Computed values

Within PBE+D3(BJ), In7GaTeSe7 in P3m1, trigonal is found to have a lowest zone-center optical phonon frequency (negative if imaginary) of 12.40 cm-1.

romarchite (SnO) (+1.6% biaxial strain in the (001) plane, other dimensions held) was studied in revPBE+D3(BJ), where its lowest zone-center optical phonon frequency (negative if imaginary) equals 102.3 cm-1.

HgZn3S4 in P3m1, trigonal (+1.5% biaxial strain in the (0001) plane, other dimensions held) was studied in PBE, where its lowest zone-center optical phonon frequency (negative if imaginary) equals 32.62 cm-1.

CdZnSe2 in P-4m2, tetragonal was studied in PBEsol+U, where its lowest zone-center optical phonon frequency (negative if imaginary) equals 54.26 cm-1.

CuScW2O8 in P2 was studied in SevenNet-0 (machine-learned potential), where its lowest zone-center optical phonon frequency (negative if imaginary) equals 73.47 cm-1.

LaYTi2S6 in Fm-3m, cubic was studied in SevenNet-0 (machine-learned potential), where its lowest zone-center optical phonon frequency (negative if imaginary) equals -163.2 cm-1.

BaAgBi in P6_3/mmc, hexagonal (at 1 GPa) was studied in PET-OMat-S (machine-learned potential), where its lowest zone-center optical phonon frequency (negative if imaginary) equals 11.25 cm-1.

InBSb2 in P3m1, trigonal was studied in PET-OMat-S (machine-learned potential), where its lowest zone-center optical phonon frequency (negative if imaginary) equals 44.21 cm-1.

SnSi7 in P-43m, cubic (+1.5% uniaxial strain along [110]) was studied in r²SCAN, where its lowest zone-center optical phonon frequency (negative if imaginary) equals 107.5 cm-1.

Within EAM (force field), Fe2Au3 in I4/mmm, tetragonal is found to have a lowest zone-center optical phonon frequency (negative if imaginary) of 60.66 cm-1.

Within PBEsol, HfW in Pm-3m, cubic (+2.4% biaxial strain in the (110) plane) is found to have a lowest zone-center optical phonon frequency (negative if imaginary) of 145.2 cm-1.

Within PBEsol, w-BAs is found to have a lowest zone-center optical phonon frequency (negative if imaginary) of 130.3 cm-1, an orientationally averaged electronic relative permittivity εr,∞ of 9.715 and a n∞ (orientational average) of 3.117. In experiments on BAs (F-43m), the refractive index is 3.04 (at 908 nm, Fabry-Perot interference).

anatase TiO2 in I4_1/amd, tetragonal was studied in GFN1-xTB (tight binding), where its lowest zone-center optical phonon frequency (negative if imaginary) equals -77.95 cm-1.

Within PET-OMat-S (machine-learned potential), MnFeC2O6 in R-3, rhombohedral is found to have a lowest zone-center optical phonon frequency (negative if imaginary) of 168.4 cm-1.

Ga3SbAs2 in P3m1 was studied in PBE, where its lowest zone-center optical phonon frequency (negative if imaginary) equals 44.50 cm-1.

Within PBE, Li2TiF6 in P42/mnm (-1.5% uniaxial strain along [100], other dimensions held) is found to have a lowest zone-center optical phonon frequency (negative if imaginary) of 76.26 cm-1, an orientationally averaged electronic relative permittivity εr,∞ of 2.442 and a n∞ (orientational average) of 1.562.